Calculated properties

Experimentally, MnPt3 (Pm-3m) has a net moment of 1.01 μB/atom (give or take 0.08, on a bulk sample). When MnPt<sub>3</sub> (space group P4/mmm, tetragonal) is calculated with optB88-vdW+SOC, the net magnetic moment μ is 0.00 μ_B/atom.